With r²SCAN, of the electrons alone, at long wavelengths, we obtain for SrCaSi (space group Pnma) a refractive index of 3.490 and a birefringence of 0.047.
Calculations on ThUC2 (space group R-3m) with time-dependent r²SCAN yield a main peak of electron energy loss by TDDFT of 32.4 eV.
With r²SCAN+rVV10, we obtain for CsAu (space group Pnma) a volume of 38.1 Å³/atom. In experiments on CsAu (Pm-3m), the volume is 38.60 Å³/atom (293 K, diffraction).
With HSE06, we obtain for CdSnTeO6 (space group R3) a volume of 14.0 Å³/atom.
Calculations on MgTiPd2 (space group Fm-3m) with r2SCAN yield a formation energy of -0.61 eV/atom.
Calculations on BaCdTe2 (space group Cmc21) with HSE06 yield a calculated least direct gap of 1.93 eV.
Calculations on NaBi(IO3)4 (space group P21212) with r²SCAN+rVV10 yield a formation energy of -0.71 eV/atom.
With PBEsol, we obtain for Pd2CuIn (space group P4/mmm) a volume of 14.9 Å³/atom.
Calculations on Rb2ZnSiTe4 (space group I-42m) with r2SCAN yield a net magnetic moment of 0.00 μB/atom.
Calculations on CsTaB2O6 (space group Pmn21) with r2SCAN yield a density of 4.90 g/cm³, an energy above competing phases of -19 meV/atom and a cohesive energy of 6.60 eV/atom.
With r2SCAN, we obtain for KIO3 (space group R3c) a formation energy of -0.99 eV/atom. Measurements on KIO3 (monoclinic) find a formation enthalpy of -500 kJ/mol, or -1.04 eV/atom.
With r2SCAN, we obtain for HfBe5 (space group P6/mmm) a phonon-limited resistivity at 300 K of 26.7 μΩ cm.
Calculations on Cu2GeS3 (space group Cmc21) with r2SCAN yield a calculated Kane energy of the transition across the least direct gap of 3.02 eV.
With r2SCAN, we obtain for Li2AuVS4 (space group P-42m) a calculated band gap of 1.40 eV.
With PBEsol, we obtain for ZrTc (space group Pm-3m) a phonon-limited resistivity at 300 K along the best direction of 7.15 μΩ cm, a ratio of the highest to the lowest resistivity by direction of 1.00, a phonon-limited resistivity at 77 K by Ziman's formula of 1.01 μΩ cm, a rise of the phonon-limited resistivity with temperature at 300 K of 0.37 % per K, a Drude lifetime of the electrons at 300 K of 11.2 fs and a plasma energy in PBEsol of 7.80 eV.
With r2SCAN, we obtain for RbK2Cu3P2 (space group R-3m) a volume of 23.7 Å³/atom.
Calculations on Cs2O2 (space group Immm) with PBEsol, on the structure from HSE06, of the electrons alone, at long wavelengths yield a refractive index in PBEsol of 1.791 and a birefringence in PBEsol of 0.009.
Calculations on ScVN2 (space group P63/mmc) with r2SCAN yield a volume of 9.7 Å³/atom.
With HSE06+D3, we obtain for SnAsI (space group R3m) a calculated least direct gap of 1.50 eV, a density of 5.49 g/cm³ and an energy above competing phases of 136 meV/atom.
Calculations on BiPaO4 (space group P4/mmm) with r2SCAN yield an electronic permittivity of 6.42, a lowest optical vibration at Γ of 80 cm⁻¹, a highest vibration at Γ, with the longitudinal shift of 584 cm⁻¹ and a mean frequency of the polar vibrations of 155 cm⁻¹.
With HSE06 with spin-orbit coupling, we obtain for NaAuTe (space group Cmme) a calculated band gap of 1.88 eV.
With r2SCAN, we obtain for GeP2 (space group Pmc21) a density of 3.16 g/cm³ and a cohesive energy of 3.56 eV/atom.
With PBEsol, we obtain for ordered Ga0.5Al0.5 (space group I4/mmm) a density of 4.67 g/cm³ and a states at Fermi level of 0.36 per eV per atom.
With HSE06, of the electrons alone, at long wavelengths, we obtain for GaGe2P (space group R3m) a birefringence of 0.028 and a refractive index of 3.460.